PET-MAD-S 1.6+D3(BJ) (machine-learned potential) run on ordered Hf0.25Zr0.75O2 (space group P-4m2, #115), [110] axis strained uniaxially by +2% finished: energy relative to the unstrained cell = 5.958 meV/atom, uniaxial stress, positive in tension = 8.511 GPa
PET-OMat-S (machine-learned potential) run on Ba2PVO6 (space group P4/mmm, #123) finished: bulk modulus = 120 GPa
DFT-PBE run on Fe3Ni5 (space group Pmm2, #25), ε_biax = -1% in the (001) plane finished: density of states within about 0.2 eV of the Fermi level = 0.969 states/eV per atom, spin polarisation near the Fermi level = -63.79 %, largest spin moment on one atom = 2.647 μB, energy relative to the unstrained cell = 2.614 meV/atom, mean in-plane stress, positive in tension = -3.531 GPa
GW (G₀W₀@PBEsol) run on B20 FeSi, +1.6% biaxial (001) strain at constant perpendicular cell length finished: computed smallest direct gap = 0.237 eV; vs observed: unstrained FeSi (cubic FeSi (B20), P213): smallest direct gap 0.07 eV (single crystal, 7 K, spectroscopic ellipsometry)